Simulation summary

Crystal & Space group & System & Method & Result & experimental value \\
\hline
chalcopyrite AgAlTe$_{2}$ & - & +1.6% biaxial strain in the (001) plane, other dimensions held & rev-vdW-DF2 & CBM effective mass 0.09 m_e & - \\
Fe$_{2}$Ni$_{3}$ & P$\bar{3}$m1, trigonal & -1.5% biaxial strain in the (0001) plane & PET-OMat-S (machine-learned potential) & energy difference ΔE with respect to the unstrained lattice 4.431 meV per atom; mean biaxial stress (tension positive) -1.441 GPa & - \\
InGaZnO4 & R3m & - & PBEsol & CBM effective mass 0.19 m_e & InGaZnO4 (amorphous): electron mass = 0.34 m_e \\
Sb$_{2}$O$_{3}$ & P$\bar{3}$m1, trigonal & - & r2SCAN & V/N 14.0 Å³/atom & Sb2O3 (Fd-3m): volume = 17.10 Å³/atom (diffraction) \\
AuInSbCl & R3m, rhombohedral & at 1.5 GPa & vdW-DF & near-Fermi-level density of states (DOS, window half-width ≈ 0.2 eV) 0.581 states/eV per atom; average Fermi velocity 4.802 10⁵ m/s & - \\
Ba$_{2}$HfO$_{4}$ & I4/mmm, tetragonal & at 4 GPa & LDA & V/N 15.5 Å³/atom & - \\
GeSi$_{3}$ & P$\bar{4}$m2, tetragonal & -4.5% biaxial strain in the (001) plane, other dimensions held & PBEsol & lowest zone-centre optic mode frequency (negative when imaginary) 83.80 cm^-1 & - \\
AuGaS$_{2}$ & P3m1, trigonal & - & TPSS & near-Fermi-level density of states (DOS, window half-width ≈ 0.2 eV) 0.138 states/eV per atom & - \\